crystal, space group, system, expt., theory, calculated smallest direct gap [eV]
ZrSiO4, F-43m, -, -, B3LYP, 6.648
TiSi3O8, P3m1, +1.5% biaxial strain in the (10-10) plane, -, DFT-PBEsol, 4.245
B2 CsBr, -, -, "band gap = 7.3 eV (CsCl type, mostly low-temperature values)", HSE06@PBE, 5.359
gallium phosphide GaP, -, -, smallest direct gap = 2.74 eV (gap at the Γ point), GW (G0W0@LDA), 2.672
CaZnO2, P3m1, -, -, GW (G0W0@PBE), 3.039
MgGeO2, Cmc21, -, -, DFT-PBEsol, 2.364
gallium nitride GaN, -, -2.4% uniaxial strain along [1-100], "unstrained GaN (2H, P63mc): band gap = 3.39 eV (direct)", GW (G0W0@PBEsol), 3.104
FeAsS, P21/c, "-2.25% biaxial strain in the (001) plane, other dimensions held", unstrained FeAsS (P21/c): band gap = 0.78 eV, DFT-PBEsol, 0.998
tin titanium iodide SnTiI8, P2, -, -, DFT-PBE, 0.493
ordered In0.5Ga0.5S, P-6m2, -2.25% uniaxial strain along [1-100], -, vdW-DF-cx, 1.162
GeS, -, two-dimensional crystal, -, DFT-HSE06, 2.646
hexagonal CdTe, -, at 2 GPa, "CdTe (wurtzite, P63mc): band gap = 1.53 eV (nanostructure, micro-photoluminescence)", vdW-DF-cx, 0.973
gold zinc tin sulfide Au2ZnSnS4, I-42m, -, -, mBJ, 0.151
magnesium zinc oxide MgZn2O3, Cmc21, Cmc21 order with 56% unlike pairs, "MgZn2O3 (alloy, P63mc): band gap = 3.99 eV (film, optical transmission)", mBJ, 3.289
gamma-GeTe, Pnma, +2% biaxial strain in the (001) plane, -, DFT-r2SCAN, 0.601
HgCd2S2Se, P3m1, +4.5% shear strain between [0001] and [11-20], -, PBEsol0, 1.503